{"formula": "Sr₂MgAg", "sg": "P4/mmm", "xc": "r2SCAN meta-GGA", "N(E_F) [per eV per atom]": 0.85}
{"formula": "Y₃NiAlS₇", "sg": "P6₃", "xc": "r2SCAN meta-GGA", "B/G": 1.76, "speed of sound (longitudinal) [km/s]": 5.50, "transverse sound velocity [km/s]": 3.13, "mean sound velocity v_m [km/s]": 3.48, "Debye characteristic temperature [K]": 379, "amorphous limit of the lattice thermal conductivity [W m⁻¹ K⁻¹]": 0.88}
{"formula": "YPd₂Al₄", "sg": "Pnma", "xc": "r2SCAN meta-GGA", "hyperbolic spectral bandwidth Δ(ħω) [eV]": 0.00, "average imaginary part of the interband relative permittivity (800–2500 nm)": 36}
{"formula": "ScMgPdIn", "sg": "F4̄3m", "xc": "r2SCAN meta-GGA", "avg. Bader charge (Sc) [e]": 1.49, "avg. Bader charge (Mg) [e]": 1.56, "avg. Bader charge (Pd) [e]": -1.77, "avg. Bader charge (In) [e]": -1.28}
{"formula": "RbAuPSe₂S", "sg": "C2/m", "xc": "r2SCAN+rVV10 shifted to the HSE06 gap", "calculated blueshift of the absorption onset from the bandgap [eV]": 0.25, "absorption threshold for vertical transitions at α = 10 μm⁻¹ [eV]": 3.25, "α_direct at λ = 589 nm [per μm]": 0.56, "photovoltaic efficiency limit of a 0.5 μm film from direct optical transitions [%]": 16.2}
{"formula": "Gd3AuO6", "sg": "P-1", "xc": "r2SCAN shifted to the HSE06 gap", "refractive index at 589 nm in a direction 38° from the a axis": 2.03, "n(589 nm) at 28° from c": 2.25, "refractive index n at 16° from [010] (λ = 589 nm)": 2.34}
{"formula": "titanium monoxide", "sg": "P1", "measured": "TiO (cubic, Fm-3m): Debye temperature = 612 K", "xc": "r2SCAN+U", "B/G": 1.33, "speed of sound (longitudinal) [km/s]": 7.93, "transverse sound velocity [km/s]": 4.85, "mean sound velocity v_m [km/s]": 5.36, "Debye characteristic temperature [K]": 725, "amorphous limit of the lattice thermal conductivity [W m⁻¹ K⁻¹]": 2.0}
{"formula": "C3H3O2Br", "sg": "Cmc21", "measured": "volume = 12.01 Å³/atom (100 K, diffraction)", "xc": "r2SCAN+rVV10", "average volume per atom [Å³/atom]": 11.6}
{"formula": "WMoTe₂Se₂", "sg": "P3̄m1", "xc": "r2SCAN+rVV10", "in-plane (ab) hole effective mass [m_0]": 0.91}
{"formula": "CrMn₂SbN", "sg": "P4/mmm", "xc": "r2SCAN meta-GGA", "average Bader volume of Cr [Å3]": 11.5, "average Bader volume of Mn [Å3]": 11.4, "average Bader volume of Sb [Å3]": 27.0, "average Bader volume of N [Å3]": 11.2}
{"formula": "CrCoNiGa", "sg": "F-43m", "xc": "r2SCAN meta-GGA", "Cr 3d PDOS per atom integrated over occupied states": 5.1, "occupied Cr 3d band centre relative to E_F [eV]": -1.83, "Co 3d PDOS per atom integrated over occupied states": 7.9, "occupied Co 3d band centre relative to E_F [eV]": -2.05, "Ni 3d PDOS per atom integrated over occupied states": 8.8, "occupied Ni 3d band centre relative to E_F [eV]": -2.40}
{"formula": "LaIrAsF", "sg": "P4/nmm", "xc": "r2SCAN meta-GGA", "average Bader volume of La [Å3]": 19.8, "average Bader volume of Ir [Å3]": 18.8, "average Bader volume of As [Å3]": 19.7, "average Bader volume of F [Å3]": 13.1}